Within HSEsol, Ba₂OI₂ (Ibam) is found to have a computed widest DOS gap near the Fermi level EF of 3.817 eV and a computed gap between the highest occupied and lowest unoccupied levels of 3.817 eV.
The Zn_Al defect in GaAlO₃ (R3̄) (dopant: Zn, 7.14%) was studied in r2SCAN+D3(BJ), where its computed widest DOS gap near the Fermi level EF equals 4.524 eV and its computed gap between the highest occupied and lowest unoccupied levels equals 0.000 eV. Experiment gives GaAlO3 (alloy, R-3c) a band gap of 6.45 eV (film, XPS energy-loss onset).
The neutral V_Pb defect (next to 3 S and 3 Se) in Pb₂SnS₂Se (P3m1) (24-atom simulation cell) was studied in RPBE, where its computed widest DOS gap near the Fermi level EF equals 0.483 eV and its computed gap between the highest occupied and lowest unoccupied levels equals 0.483 eV.
BaZnSbF (P4/nmm) was studied in PBE0, where its computed widest DOS gap near the Fermi level EF equals 1.030 eV and its computed gap between the highest occupied and lowest unoccupied levels equals 1.030 eV.